Simulation summary

HSE06 gives Bi substituting for Pb (site 3 of 5) in Pb5SnS2Te4 (Pm) (1 in 10) a calculated widest gap in the density of states around EF of 0.630 eV and a calculated energy of the lowest unoccupied state relative to the highest occupied state of 0.000 eV.
AM05 predicts that Li2PtO3 (C2/m) has a calculated widest gap in the density of states around EF of 1.942 eV and a calculated energy of the lowest unoccupied state relative to the highest occupied state of 1.942 eV. Measurements on it find a band gap of 2.3 eV (UV-visible reflectance).
HSE12 gives a neutral native strontium interstitial (Sr_i) in ordered Sr0.5Ca0.5Ga2O4 (Imm2, no. 44) (28-site supercell) a calculated widest gap in the density of states around EF of 4.340 eV and a calculated energy of the lowest unoccupied state relative to the highest occupied state of 4.340 eV.
HSE06 predicts that hydrogen substituting for oxygen (H_O) in tetragonal zircon BiVO4 (1 out of 24) has a calculated widest gap in the density of states around EF of 2.429 eV, a calculated energy of the lowest unoccupied state relative to the highest occupied state of 2.429 eV, a total magnetization of the cell of 1 Bohr magnetons and a maximum local spin moment of 0.723 Bohr magnetons.
r²SCAN gives a neutral Mg vacancy (site 1 of 3) in Mg3Cd2HgS6 (Cm) (36-atom cell) a calculated widest gap in the density of states around EF of 1.928 eV and a calculated energy of the lowest unoccupied state relative to the highest occupied state of 0.000 eV.
MS-PBEl gives a neutral Rb interstitial in RbNaAgSb (P21/m) (32-atom cell) a calculated widest gap in the density of states around EF of 0.836 eV and a calculated energy of the lowest unoccupied state relative to the highest occupied state of 0.000 eV.
HSE06 predicts that strontium substituting for yttrium (Sr_Y) in Y2C3N6 (R-3c, no. 167) (1 out of 8) (remark: doubtful: the cell isn't fully relaxed) has a calculated widest gap in the density of states around EF of 4.691 eV, a calculated energy of the lowest unoccupied state relative to the highest occupied state of 0.296 eV, a total magnetization of the cell of 1 Bohr magnetons and a maximum local spin moment of 0.090 Bohr magnetons.
LMBJ predicts that cadmium substituting for aluminum (Cd_Al) in BaBi2Al2O7 (R32, no. 155) (25% Cd doping) has a calculated widest gap in the density of states around EF of 1.927 eV and a calculated energy of the lowest unoccupied state relative to the highest occupied state of 1.807 eV.